Computed values

Calculations on HfGe₅N₈ [I-4] with r²SCAN yield a volume of 12.0 Å^3/atom.

Calculations on GaAlN2 [Pm] with MACE-MPA-0 (machine-learned potential) yield a heat of formation of -0.63 eV atom⁻¹.

With PBE, we obtain for TiRhAl₂ [I4/mmm] a magnetic moment per atom of 0.32 μB/atom.

Calculations on As₂Se₃ [C2/m] with r2SCAN+D3(BJ) (remark: doubtful: the k-points may have missed a band edge, or a crossing of bands) yield a calculated band gap of 0.61 eV. In the lab, As2Se3 (amorphous) shows an optical gap of 1.8 eV (bulk glass).

With LDA, we obtain for AlB2P3 [P-6m2] a DOS near EF (about ±0.4 eV) of 0.239 states/eV per atom.

Calculations on CdSbInS₄ [I-4] with PBEsol yield a heat of formation of -0.33 eV atom⁻¹.

Calculations on Ti3Al3C5 [P63/mmc] with PBEsol yield a volume of 10.6 Å^3/atom.

With PBE, we obtain for ZnGePAs [R3m] a calculated band gap of 0.00 eV.

With PBE, we obtain for Cu₂ZnPbS₄ [I-4] a volumetric mass density of 5.141 g/cc, a mean NN distance of 2.357 Å, a lattice parameter a of 5.545 Å, a lattice parameter c of 11.09 Å and a mean distance between the lead site and the 4 closest atoms of 2.637 Å.

Calculations on TiGe [F-43m] with HSE06 yield a calculated band gap of 0.70 eV.

Calculations on cuprite (Cu₂O) (+6.75% [001]/[110] shear strain) with rigid-ion Morse (force field) (remark: without LO-TO splitting) yield a highest-frequency Γ mode without LO–TO splitting of 707 cm-1. In the lab, unstrained Cu2O (cuprite, Pn-3m) shows a highest zone-centre phonon of 605 cm⁻¹ (single crystal, infrared reflectance with Kramers-Kronig transformation).

With PBE, we obtain for w-BN [P6₃mc] (+2% strain along the [1-100] axis, no transverse cell relaxation) a strain energy of 6.556 meV/atom and a longitudinal stress in uniaxial tension (+) or compression (−) of 17.47 GPa.

Calculations on half-Heusler ScNiSb [F-43m] with HSEsol yield a calculated band gap of 0.40 eV. Experiment gives it a band gap of 0.38 eV (Arrhenius fit of resistivity).

Calculations on a 2D sheet of PbSe with r²SCAN yield an E_vac − E_CBM of 2.94 eV.

With PBEsol, we obtain for ZrHf₃C₃Sn [P3m1] (external pressure of 6 GPa) a DOS near EF (about ±0.2 eV) of 0.477 states/eV per atom.

Calculations on La2FeNiGa4 [Amm2] (+3.6% biaxial strain in the (001) plane) with vdW-DF-C09 yield a magnetic moment per atom of 0.28 μB/atom.

Calculations on LaLuAl2O6 [R32] (on the lattice of LaScAl2O6) with PBE (remark: doubtful) yield a mean distance between the lutetium site and the 3 closest atoms of 2.227 Å.

With PET-OMat-S (machine-learned potential), we obtain for MgAl₂O₄ [Imma] (biaxially strained by +1.2% in the (010) plane) (remark: without LO-TO splitting) a highest-frequency Γ mode without LO–TO splitting of 724 cm-1. In experiments on unstrained MgAl2O4 (cubic spinel, Fd-3m), the highest zone-centre phonon is 768 cm⁻¹ (single crystal, confocal Raman).

With MACE-MPA-0 (machine-learned potential), we obtain for Fe₃Co₆GeSi₂ [P-3m1] a heat of formation of -0.29 eV atom⁻¹.

With HSE03, we obtain for rutile HfO2 [P42/mnm] (+2% uniaxial strain along [110]) a calculated band gap of 5.19 eV. Experimentally, unstrained HfO2 (monoclinic, P21/c) has a band gap of 5.7 eV.

With SevenNet-l3i5 (machine-learned potential), we obtain for AgHTa₂O₆ [R3] (remark: without LO-TO splitting) a highest-frequency Γ mode without LO–TO splitting of 1157 cm-1.

With PBEsol, we obtain for CsCl-type CoSi [Pm-3m] a DOS near EF (about ±0.2 eV) of 0.894 states/eV per atom, a degree of spin polarisation around EF of -53.35 %, a maximum site-projected spin moment of 0.473 μ_B and an energy per atom referenced to the P213 structure of 204.3 meV/atom.

With optB88-vdW, we obtain for TaTi2VSi4 [Pmm2] (at 12 GPa) a DOS near EF (about ±0.2 eV) of 0.559 states/eV per atom.

With WC, we obtain for zinc-blende SnC (remark: doubtful: the pseudopotential, basis or grid may have caused an error) a directional harmonic mean hole mass ⟨1/mh*⟩⁻¹ of 0.261 mₑ.

With PBE, we obtain for TbNiAl₃ [Pnma] a heat of formation of -0.59 eV atom⁻¹.

With PBE+D3(BJ), we obtain for Sb2S3 [Pnma] (-1.5% uniaxial strain along [010]) a volume of 23.4 Å^3/atom. Experiment gives unstrained Sb2S3 (Pnma) a volume of 24.37 Å³/atom (diffraction).

With PET-OMat-S (machine-learned potential), we obtain for PdFe [Pm-3m] (remark: not the ground state) an elastic stiffness constant C11 of 80.65 GPa, an elastic stiffness constant C12 of 191.7 GPa and an elastic stiffness constant C44 of 77.25 GPa.

With r²SCAN, we obtain for InN a heat of formation of -0.10 eV atom⁻¹. When it is measured, the formation enthalpy is -4.6 kcal/mol, or -0.0997 eV/atom (wurtzite, 298 K).

With PBEsol, we obtain for HfTiNb₂N₄ [P2/m] (uniaxial strain ∥ [010]: +2%) a volume of 10.5 Å^3/atom.

With r²SCAN, we obtain for Mg₂V₃FeO₈ [C2/m] a maximum site-projected spin moment of 4.050 μ_B.

Calculations on low quartz (SiO₂) (biaxially strained by +2% in the (0001) plane) with non-SCC DFTB (tight binding) yield a volume of 12.8 Å^3/atom. As measured, unstrained SiO2 (P3121) has a volume of 12.62 Å³/atom (diffraction).

With CHGNet 0.3.0+D3(BJ) (machine-learned potential), we obtain for Hg₂GeSe₄ [I-4] (biaxially strained by +0.5% in the (100) plane) a strain energy of 0.108 meV/atom and an average in-plane stress (tensile positive) of 0.122 GPa.